Calculated properties

crystal  space group  system  measured  theory  remark  result
rock-salt SrS  -  (110) facet, d_slab = 12.7 Å  -  GGA-PBEsol  -  electron affinity (EA) 2.13 eV
Zr2Hf2N3  R3m, no. 160  (11-20) facet, d_slab = 4.8 Å  -  GGA-PBE  -  ⟨d_NN⟩ 2.111 Å; distance between the top and bottom atomic planes of the slab 3.222 Å; separation of the closest pair of atoms 2.009 Å
Ga2AlP3  P3m1  neutral Al vacancy, 24-atom cell, from the pure elements  -  PET-OMat-S (machine-learned potential)  -  formation enthalpy 4.75 eV
Cu2ZrSc  P4/mmm, no. 123  (110) facet, d_slab = 6.8 Å  -  GGA-PBE  -  theoretical band gap 0.00 eV
SnSi7C8  Pm  neutral Si vacancy (site 4 of 7), 32-atom cell  -  PBE+D3  doubtful: the moment doesn't fit the electron count, so bands are partly filled on this k-mesh  total spin magnetic moment of the cell 0.992 μ_B; maximum atom-resolved spin moment 0.728 μ_B
4H-SiC  -  neutral C on the Si site (site 1 of 2), 32-atom simulation cell, C-rich chemical potentials  -  PBE+D3  -  formation enthalpy 3.28 eV
InYN2  P4/nmm, no. 129  (100) facet, d_slab = 6.9 Å  -  GGA-PBE  -  theoretical band gap 0.24 eV
half-Heusler NiScSb  F-43m, no. 216  (110) facet, d_slab = 4.3 Å  -  GGA-PBEsol  -  specific surface energy 1.49 J m-2
CdMgAsCl  P3m1, no. 156  (11-20) facet, d_slab = 8.8 Å  -  HSE06 hybrid DFT  doubtful: the cells may differ in a second way, such as a distortion that only some of them made, so their differences needn't come from the stated change  electron affinity (EA) 4.59 eV
zinc-blende Sn0.5Ge0.5  -  (110) facet, hydrogen-terminated film, 8.8 Å thick  -  r2SCAN+rVV10  -  valence band maximum below the vacuum level 4.69 eV
alpha-Ti  -  (0001) facet, d_slab = 9.2 Å  Ti (P63/mmc): mean surface energy = 1.7 J/m²  WC  doubtful: it includes the strain energy of another functional's geometry  specific surface energy 2.14 J m-2
CdSb  Pbca  -  formation enthalpy = -14 kJ/mol (298 K, thermochemical tables)  PET-OMat-S (machine-learned potential)  -  ΔH_f -0.04 eV per atom
C49 HfSi2  Cmcm, no. 63  (001) facet, d_slab = 3.7 Å  -  GGA-PBE  -  ⟨d_NN⟩ 2.500 Å; distance between the top and bottom atomic planes of the slab 2.160 Å; separation of the closest pair of atoms 2.370 Å
Zn2CaP2  P-3m1, no. 164  neutral Zn vacancy, vs. pure elements, 30 atoms/cell  -  PET-OMat-S (machine-learned potential)  -  formation enthalpy 1.94 eV
Re2YSiC  Cmcm, no. 63  -  -  r2SCAN meta-GGA  -  ΔH_f -0.56 eV per atom
alumotantite (TaAlO4)  -  (010) facet, d_slab = 16.9 Å  -  SevenNet-0 (machine-learned potential)  -  specific surface energy 1.13 J m-2
Sb2Se3  -  2D form  -  HSE06@PBE  -  electron affinity (EA) 4.64 eV
SnSi2Ge3  Imm2, no. 44  (010) facet, hydrogen-terminated film, 18.2 Å thick  -  r2SCAN meta-GGA  -  surface formation energy with respect to the bulk and H2 molecules 0.242 J m-2
Cu2Sb  P4/nmm  Zn substituting for Cu (9-fold site), 1 in 16  -  GGA-PBEsol  -  cell length a 3.988 Å; unit-cell parameter c 6.016 Å; average distance from the dopant site to its 9 nearest neighbors 2.713 Å; volume change per atom 1.419 %
orthorhombic SnAg3  -  (001) facet, d_slab = 5.3 Å  -  optB88-vdW  -  work function Φ 4.38 eV
AlNbO4  Pnc2  -  -  MACE-MPA-0+D3(BJ) (machine-learned potential)  -  cell volume per atom 10.3 Å3/atom
FeLiP  P4/nmm, no. 129  (100) facet, d_slab = 3.7 Å  -  SevenNet-0 (machine-learned potential)  -  specific surface energy 1.31 J m-2
Zn4S3Se  P3m1  -  -  r2SCAN meta-GGA  -  theoretical maximum gap around the Fermi energy 2.172 eV; theoretical occupied-unoccupied gap 2.172 eV
Pd4N  Pm-3m  -  -  GGA-PBE  -  DOS within ~0.4 eV of E_F 1.021 states/eV per atom
OsCaSrH6  F-43m, no. 216  substitutional Re on the Os site, site fraction 1/4  -  DFT-LDA  doubtful: it includes the strain energy of another functional's geometry  substitution energy E_sub 2.16 eV
ordered AsSbSe1.5Te1.5  Cm, no. 8  2D form, 1L nanosheet  -  DFT-LDA  -  cleaving energy 0.46 J m-2
orthorhombic SnCd2O4  -  neutral Sn on the Cd site, vs. pure elements, 28 atoms/cell  -  SevenNet-l3i5+D3(BJ) (machine-learned potential)  -  formation enthalpy 0.39 eV
ordered Mg0.5Cd0.5Se  I-42d, no. 122  substitutional Bi on the Se site, site fraction 1/16  -  PBE0  -  theoretical occupied-unoccupied gap 1.106 eV
GaInNAs  R3m, no. 160  (11-20) facet, d_slab = 5.6 Å  -  r2SCAN+D3(BJ)  -  valence band maximum below the vacuum level 4.90 eV
GaTlSe2  I4/mcm, no. 140  (100) facet, d_slab = 11.7 Å  -  HSE06@PBE  -  electron affinity (EA) 4.81 eV
Al2Nb3HfC2  P3m1, no. 156  -  -  GGA-PBE  -  cell length a 3.149 Å; unit-cell parameter c 14.07 Å
MgAl2S2Se2  R-3m  Bi substituting for Se, under -2.4% of biaxial strain in the (0001) plane (on the ordered crystal's own axes), 1 in 8  -  PBE+D3(BJ)  -  cell length a 3.694 Å; unit-cell parameter c 38.82 Å; average distance from the dopant site to its 3 nearest neighbors 2.733 Å; volume change per atom 2.691 %